Calculated properties

Experimentally, Se (P3121) has a volume of 26.10 Å³/atom (diffraction). Within rev-vdW-DF2, trigonal Se (P3121) is found to have a volume of 25.6 Å³ per atom.
LiAgGa2Te4 (I-4) (ε_[110] = +2.4%, uniaxial) was studied in DFT-PBEsol, where its volume equals 29.7 Å³ per atom.
CdAlSbTe (R3m) was studied in PET-OMAD-S+D3(BJ) (machine-learned potential), where its volume equals 30.3 Å³ per atom.
Ta4W3Al (Pmmm) was studied in MACE-MPA-0 (machine-learned potential), where its volume equals 16.9 Å³ per atom.
Within DFT-PBEsol, TiIrCu (I4mm) is found to have a volume of 13.7 Å³ per atom.
Within MACE-MPA-0 (machine-learned potential), Au5Sn2 (P4/mmm) is found to have a volume of 21.1 Å³ per atom.
Within PET-OMat-S (machine-learned potential), W2Mo (Cmmm) is found to have a volume of 16.0 Å³ per atom.
Within DFT-r2SCAN, BeInAlSe4 (I-4) is found to have a volume of 24.3 Å³ per atom.
WPd3 (I4/mmm) (ε_[110] = +2%, uniaxial) was studied in TM, where its volume equals 14.8 Å³ per atom.
Within DFT-r2SCAN, Zr2Cu2GeSiP2 (P-4m2) is found to have a volume of 15.4 Å³ per atom.
Within PET-OMAD-S (machine-learned potential), AlB4N5 (I-4m2) is found to have a volume of 6.7 Å³ per atom.
ZrFe5 (F-43m) was studied in r2SCAN+rVV10, where its volume equals 13.4 Å³ per atom.
Within DFT-r2SCAN, C5Ge2Si3 (Imm2) is found to have a volume of 12.4 Å³ per atom.
Within optB86b-vdW, ScNi4In (Cmmm) is found to have a volume of 14.4 Å³ per atom.
Within DFT (LDA), Ti5Al2 (C2/m) is found to have a volume of 15.7 Å³ per atom.
Within DFT-HSE06, LaY4Si2O12 (C2/m) is found to have a volume of 12.5 Å³ per atom.
Within r2SCAN-L, ZnInSn (P4/nmm) is found to have a volume of 24.7 Å³ per atom.
Zr3Ir2NiZnAl2 (Amm2) was studied in MACE-MPA-0 (machine-learned potential), where its volume equals 16.8 Å³ per atom.
In the lab, MgTe (P63mc) shows a volume of 33.00 Å³/atom (diffraction). rocksalt MgTe was studied in PET-OMat-S (machine-learned potential), where its volume equals 26.6 Å³ per atom.
BaScAu2 (P4/mmm) was studied in AM05, where its volume equals 23.7 Å³ per atom.
BaZnPH (P3m1) was studied in DFT-r2SCAN, where its volume equals 19.4 Å³ per atom.
YRhCuZn (F-43m) was studied in DFT-r2SCAN, where its volume equals 16.6 Å³ per atom.
Pd2Pt2Ge (Pm) was studied in r2SCAN+SOC, where its volume equals 15.9 Å³ per atom.
Within r2SCAN+rVV10, ZrNiGe (P63mc) is found to have a volume of 15.7 Å³ per atom.
In the lab, unstrained Cu (Fm-3m) shows a volume of 11.60 Å³/atom (diffraction). Within r2SCAN+D3(BJ), Cu ((110) in-plane biaxial strain of +1.5%) is found to have a volume of 11.4 Å³ per atom.
Within DFT-r2SCAN, NiZrF6 (Fm-3m) ((001) in-plane biaxial strain of -1.5%) is found to have a volume of 15.6 Å³ per atom.
TiCu4 (I4/m) was studied in PET-OMat-S (machine-learned potential), where its volume equals 12.7 Å³ per atom.
Y2LaInO (P4/mmm) was studied in mBEEF, where its volume equals 23.3 Å³ per atom.
Within DFT-HSE06, CdZn3S3Te (P3m1) is found to have a volume of 23.5 Å³ per atom.
TaMnCoGa (F-43m) was studied in MACE-MPA-0 (machine-learned potential), where its volume equals 13.3 Å³ per atom.
HfTi2 (P-6m2) was studied in DFT-r2SCAN, where its volume equals 18.7 Å³ per atom.
When CrSi2 (P6422) is measured, the volume is 12.02 Å³/atom (diffraction). Within AM05, CrSi2 (Fddd) is found to have a volume of 11.5 Å³ per atom.